According to DFT (LDA), orthorhombic bixbyite dimanganese trioxide has a mean atomic volume of 9.6 Å3/atom. In experiments on Mn2O3 (Pbca), the volume is 10.43 Å³/atom (diffraction). At the rev-vdW-DF2 level, Sr2PbO4-type dicadmium stannate shows a mean atomic volume of 12.9 Å3/atom. As measured, it has a volume of 12.51 Å³/atom (diffraction). At the DFT-PBE level, copper sulphate (Pnma, no. 62) (remark: of the electrons alone, at long wavelengths) shows a refr. index of 2.66 and a n_max − n_min of 0.402. Experimentally, it has a refractive index of 1.733 (at 589 nm, 298 K). According to PBE0, Ag2Nb(S2)(P2S6) (Pnma, no. 62) has a formation energy per atom of -0.49 eV atom⁻¹. According to DFT-r2SCAN, corundum-type vanadium trioxide (R-3c, no. 167) has a mean atomic volume of 9.9 Å3/atom. Experimentally, V2O3 (R-3c) has a volume of 9.91 Å³/atom (diffraction). According to HSE06 with spin-orbit coupling, Cs2AgVS4 (Fddd) (on the r2SCAN+rVV10 structure) has a theoretical E_gap of 2.41 eV. At the DFT-HSE06 level, CaWO4 (I41/a) (on the r2SCAN structure) shows a theoretical E_gap of 5.70 eV. According to DFT (LDA), fluorite cadmium difluoride has a mean atomic volume of 12.4 Å3/atom. In the lab, CdF2 (Fm-3m) shows a volume of 13.03 Å³/atom (diffraction). At the optB86b-vdW level, hexagonal iron monogermanide shows a mean atomic volume of 14.1 Å3/atom. As measured, FeGe (P213) has a volume of 12.89 Å³/atom (diffraction). At the r2SCAN, at 300 K with vibrations level, TbN (Fm-3m) shows a mean atomic volume of 15.1 Å3/atom. Measurements on TbN (Fm-3m) find a volume of 15.01 Å³/atom (diffraction). At the DFT-r2SCAN level, tin niobate (C2/c, no. 15) shows a cohesive energy of 6.25 eV atom⁻¹. At the rev-vdW-DF2 level, Pb5S2I6 (C2/m) shows a cell length a of 14.435 Å, a cell parameter along the b axis of 4.455 Å, a c-axis lattice parameter of 14.693 Å and a β of 98.00 degrees. In experiments on it, a = 14.338, b = 4.437, c = 14.552 Å (single crystal, single-crystal X-ray diffraction, on the paper's own axes). According to DFT-PBEsol, Cu2MnAl Heusler alloy (Fm-3m, no. 225) has a formation energy per atom of -0.08 eV atom⁻¹. At the LAK level, half-Heusler HfPtSn shows a cell length a of 6.410 Å. Experiment gives it a = 6.31 Å (diffraction). According to HSE06+D3, PbFe12O19 (P63/mmc) (remark: D3 may have made this false) has a formation energy per atom of -1.73 eV atom⁻¹. At the revPBE level, iron(III) oxychloride (Pmmn, no. 59) (remark: it relaxed far from the starting structure) shows a site-resolved spin magnetic moment of Fe of 3.50 μB. At the HSEsol level, tetragonal sodium tetrathioantimonate (P-421c, no. 114) (remark: without LO-TO splitting) shows a highest Γ-point phonon frequency of 406 cm⁻¹. At the r2SCANh level, L12 YbIn3 shows a cell length a of 4.616 Å. Measurements on YbIn3 (Pm-3m) find a = 4.611 Å (diffraction). According to HSE06+D3, niter (nitrate of potash) has a theoretical minimum direct band gap of 5.10 eV. At the LC-ωPBE level, chalcopyrite silver indium disulfide (on the r2SCAN structure) shows a theoretical E_gap of 6.27 eV. When it is measured, the band gap is 1.87 eV (300 K). At the BEEF-vdW level, rock-salt yttrium monoantimonide shows a bulk elastic modulus of 58 GPa. Experimentally, it has a bulk modulus of 66 GPa (NaCl type). According to vdW-DF2, B1 praseodymium monoarsenide has a mean atomic volume of 30.4 Å3/atom. Measurements on PrAs (Fm-3m) find a volume of 26.96 Å³/atom (diffraction). According to r2SCANh, lanthanum copper oxytelluride (P4/nmm, no. 129) has a theoretical E_gap of 2.17 eV. As measured, it has a band gap of 2.4 eV (powder, optical measurement). According to B3LYP, rhombohedral antimony(III) iodide (on the r2SCAN+rVV10 structure) (remark: it relaxed far from the starting structure) has a theoretical minimum direct band gap of 3.03 eV. As measured, SbI3 (R-3) has a band gap of 2.3 eV. At the LC-ωPBE level, cubic boron monophosphide (on the r2SCAN structure) shows a theoretical minimum direct band gap of 9.00 eV. When BP (F-43m) is measured, the smallest direct gap is 4.25 eV (film, photo- and electroreflectance). According to r2SCAN0, aluminium nitride has a cell length a of 3.092 Å and a c-axis lattice parameter of 4.947 Å. Experiment gives it a = 3.111, c = 4.978 Å. According to revPBE+D3, bismuthinite (bismuth trisulfide) has an orientation-averaged shear modulus G of 26.6 GPa, an E_iso of 67.3 GPa, an isotropic Poisson's ratio of 0.265, a stiffness matrix element C11 of 75.8 GPa, a stiffness matrix element C12 of 30.6 GPa and a stiffness matrix element C13 of 27.5 GPa. When it is measured, the Young's modulus is 41.5 GPa. At the MS2 level, elemental erbium (P63/mmc, no. 194) shows a cell length a of 3.526 Å and a c-axis lattice parameter of 5.460 Å. In the lab, Er (P63/mmc) shows a = 3.56, c = 5.596 Å (hcp, 293 K, X-ray diffraction). According to DFT (LDA), hcp Ho (P63/mmc) (remark: 4f moments left out) has a net spin moment of 0.00 μB/atom. When it is measured, the saturation moment per atom is 10.34 μB (extrapolated to 0 K). According to vdW-DF3-opt2, orthorhombic zinc monoantimonide (Pbca, no. 61) has an orientation-averaged shear modulus G of 29.4 GPa, an E_iso of 74.0 GPa, an isotropic Poisson's ratio of 0.257, a stiffness matrix element C11 of 84.9 GPa, a stiffness matrix element C12 of 31.1 GPa and a stiffness matrix element C13 of 32.4 GPa. In the lab, it shows a shear modulus of 30.6 GPa (polycrystal, 295 K, from ultrasonic speeds and density), a Young's modulus of 80.6 GPa (single crystal, 300 K, Hill average of ultrasonic elastic constants) and a Poisson's ratio of 0.253 (single crystal, 300 K, Hill average of ultrasonic elastic constants). According to r2SCAN+U, CuCrO2 (R-3m) has a mean atomic volume of 10.9 Å3/atom. Experiment gives CuCrO2 (R-3m) a volume of 10.91 Å³/atom (diffraction). According to OFR2, hcp hafnium metal (P63/mmc, no. 194) has a stiffness matrix element C33 of 208 GPa, a stiffness matrix element C44 of 57.8 GPa and a stiffness matrix element C66 of 60.6 GPa. Measurements on it find a C33 of 196.9 GPa (hcp, single crystal, 298 K, contains 4.1 mass% Zr), a C44 of 55.7 GPa (hcp, 298 K) and a C66 of 52 GPa (hcp, single crystal, 298 K, contains 4.1 mass% Zr).